With CHGNet 0.3.0 (machine-learned potential), we obtain for Ti6C2O [P42/mnm] an atomic volume of 13.0 Å³ per atom.
With HSE12s, we obtain for orthorhombic CrVCaB6 [Imm2] an atomic volume of 9.2 Å³ per atom.
With DFT (PBEsol), we obtain for orthorhombic PtAg2Sr [Cmcm] an atomic volume of 21.4 Å³ per atom.
With rVV10, we obtain for trigonal MoTiNbS6 [P3m1] (biaxially strained by +2% in the (0001) plane) an atomic volume of 19.8 Å³ per atom.
Calculations on orthorhombic AgTeS2 [Pmn21] (biaxially strained by -1% in the (010) plane) with r2SCAN meta-GGA yield an atomic volume of 24.6 Å³ per atom.
With rev-vdW-DF2, we obtain for tetragonal tungsten tetrabromide oxide [I4] (biaxially strained by -1.5% in the (001) plane) an atomic volume of 25.5 Å³ per atom.
With SevenNet-l3i5 (machine-learned potential), we obtain for rhombohedral FeRu2LaO6 [R3] an atomic volume of 11.9 Å³ per atom.
With PET-OMat-S (machine-learned potential), we obtain for Fe2TeS6 [P42/mnm] (at 10 GPa) an atomic volume of 16.7 Å³ per atom.
With DFT (PBEsol), we obtain for orthorhombic PtNbGe [Pnma] an atomic volume of 15.7 Å³ per atom.
Calculations on rhombohedral MoSbF6 [R-3] with HSE06 hybrid DFT (remark: doubtful: it relaxed to a cell whose proportions differ from the given one's by over 8%) yield an atomic volume of 18.1 Å³ per atom.
Calculations on beta-oxygen [R-3m] (biaxially strained by -2% in the (0001) plane) with SevenNet-0+D3(BJ) (machine-learned potential) (remark: doubtful: it relaxed to a cell whose proportions differ from the given one's by over 8%) yield an atomic volume of 18.7 Å³ per atom.
With SevenNet-0 (machine-learned potential), we obtain for tetragonal Ca2Sr2Sb2Se [I4/mmm] an atomic volume of 35.0 Å³ per atom.
Calculations on SrZrO3 [Cmcm] with DFT (PBEsol) yield an atomic volume of 13.7 Å³ per atom. In experiments on SrZrO3 (Pnma), the volume is 13.79 Å³/atom (diffraction).
Calculations on tetragonal Ru3CoSc4C8 [I-42m] with r2SCAN meta-GGA yield an atomic volume of 11.2 Å³ per atom.
Calculations on L21 FeCo2Si (+1.5% uniaxial strain parallel to [111]) with DFT (PBEsol) yield an atomic volume of 10.7 Å³ per atom.
Calculations on hexagonal Ga3Ag2Ca [P6/mmm] with DFT (PBEsol) yield an atomic volume of 18.8 Å³ per atom.
With r2SCAN meta-GGA, we obtain for Sr4Hf3O10 [I4/mmm] (at 5 GPa) an atomic volume of 14.0 Å³ per atom.
Calculations on tetragonal PdTa4 [I4/m] with HISS yield an atomic volume of 17.4 Å³ per atom.
With HSE06+D3(BJ), we obtain for tetragonal stannic sulfide [P42/nmc] an atomic volume of 24.7 Å³ per atom.
Calculations on TlInP2S6 [P21] with PET-MAD-S 1.6 (machine-learned potential) yield an atomic volume of 26.3 Å³ per atom.
With rev-vdW-DF2, we obtain for trigonal Al4Ga4TeSe7 [P3m1] (biaxially strained by +0.75% in the (0001) plane) an atomic volume of 26.0 Å³ per atom.
With r2SCAN meta-GGA, we obtain for hexagonal Pb3Ti5 [P63/mcm] (-1.2% uniaxial strain parallel to [0001]) an atomic volume of 19.8 Å³ per atom.
With DFT (PBEsol), we obtain for 4BS (Pb5SO8) (biaxially strained by +1% in the (001) plane) an atomic volume of 17.9 Å³ per atom. When unstrained Pb5SO8 (P21/c) is measured, the volume is 17.52 Å³/atom (diffraction).
Calculations on D022 zirconium trialuminide [I4/mmm] with DFT (PBEsol) yield an atomic volume of 17.3 Å³ per atom.
With r2SCAN meta-GGA, we obtain for monoclinic CdBaGeS4 [P21/m] an atomic volume of 25.3 Å³ per atom.
With GAM, we obtain for Ga2AlAs2P [P3m1] an atomic volume of 23.1 Å³ per atom.
With PET-MAD-S 1.6 (machine-learned potential), we obtain for Zn3Sb2 [C2/m] an atomic volume of 25.2 Å³ per atom.
With PET-OMat-S (machine-learned potential), we obtain for cubic InCoMn2 [F-43m] (biaxially strained by +1.2% in the (001) plane) an atomic volume of 14.5 Å³ per atom.
With r2SCAN meta-GGA, we obtain for rhombohedral NbZr4C3N2 [R-3m] an atomic volume of 12.3 Å³ per atom.
Calculations on tetragonal CuV7 [I4/mmm] with r2SCAN meta-GGA yield an atomic volume of 13.0 Å³ per atom.
With HSE06 hybrid DFT, we obtain for LuRu2BP [Cmcm] an atomic volume of 14.4 Å³ per atom.
With SevenNet-l3i5+D3(BJ) (machine-learned potential), we obtain for monoclinic ethenetetracarbonitrile [P21/c] (biaxially strained by +0.8% in the (010) plane) an atomic volume of 15.6 Å³ per atom.